Calculated properties

Q: What does BLYP give for Na2TaNbO6 in Pm?
A: The m_e* is 0.47 m₀.

Task: estimate the PBE+D3(BJ) result for Br2Cl3F3 in Cm (-1.2% uniaxial strain along [010]).
Answer: V/N 21.8 Å³/atom

Q: What does HSE06@PBE give for the calcium zinc oxide Ca2ZnO3 in Immm (+3.6% biaxial strain in the (001) plane, other dimensions held)?
A: The computed band gap is 3.71 eV.

Task: estimate the GGA-PBE result for the indium gallium antimonide In3GaSb4 in P-43m.
Answer: V/N 35.1 Å³/atom

Q: What does GGA-PBE give for the Co-Fe compound CoFe in Cmmm (remark: doubtful: it includes the strain energy of another functional's geometry)?
A: The energy relative to the CsCl-type phase is 52.75 meV/atom.

Task: estimate the PBEsol+U result for the lead zirconium titanium oxide Pb2ZrTiO6 in Pmm2 (started as Pmm2) (remark: doubtful: the cell is unstable against strain in DFT).
Answer: isotropic shear modulus μ (Hill approximation) 34.84 GPa, VRH-averaged elastic modulus E 94.72 GPa, VRH Poisson's ratio 0.359, polycrystalline longitudinal elastic wave velocity v_l 4.474 km/s, transverse elastic wave velocity in the polycrystal 2.097 km/s and elastic-constant Debye temperature T_D 294.3 K
Measurements on PbZr0.5Ti0.5O3 (alloy) find a shear modulus of 30 GPa (ceramic, sample possibly porous).

Q: What does r²SCAN give for the zinc thallium germanide ZnTlGe in P63mc (remark: doubtful: it includes the strain energy of another functional's geometry)?
A: The E_f is 0.24 eV/atom.

Task: estimate the PBE+D3(BJ)-ATM result for rock-salt TiN (+1.5% biaxial strain in the (001) plane, other dimensions held).
Answer: DOS within ~0.2 eV of E_F 0.431 states/eV per atom, mean carrier speed at the Fermi energy 6.919 10⁵ m/s, strain energy 9.244 meV/atom and average in-plane stress (σ_xx + σ_yy)/2 (tensile > 0) 10.18 GPa

Q: What does GGA-PBE give for the zirconium hafnium oxide Zr3HfO8 in Amm2?
A: The V/N is 11.5 Å³/atom.

Task: estimate the optB88-vdW result for Ba3HfTi2O9 in Amm2 (+2.4% uniaxial strain along [001]).
Answer: m_e* 0.85 m₀

Q: What does MACE-MPA-0 (machine-learned potential) give for γ-Ni2SiO4 (-2.4% biaxial strain in the (111) plane)?
A: The V/N is 9.4 Å³/atom.
In the lab, unstrained Ni2SiO4 (Fd-3m) shows a volume of 9.30 Å³/atom (296 K, diffraction).

Q: What does GGA-PBEsol give for Mg3ZnSi4P8 in P1?
A: The m_e* is 0.32 m₀.

Task: estimate the GGA-PBE result for GeSiN2O in Cc (-3% biaxial strain in the (001) plane).
Answer: longest O bond length in the first coordination shell 1.768 Å and out-of-plane strain normal to (001) 0.526 %

Q: What does GGA-PBE give for α-Sn?
A: The V/N is 36.8 Å³/atom.
Measurements on Sn (Fd-3m) find a volume of 34.19 Å³/atom (diffraction).

Q: What does GGA-PBE give for Al2PAs in Cm (on the lattice of Ga2PAs) (remark: without LO-TO splitting)?
A: The maximum zone-center phonon frequency (no LO-TO splitting) is 414 cm^-1.

Task: estimate the GGA-PBEsol result for AgGaC in F-43m.
Answer: average nearest-neighbor distance ⟨d_NN⟩ 2.364 Å, lattice parameter a 5.460 Å and average nearest-neighbor distance at the 4-coordinate Ag site 2.364 Å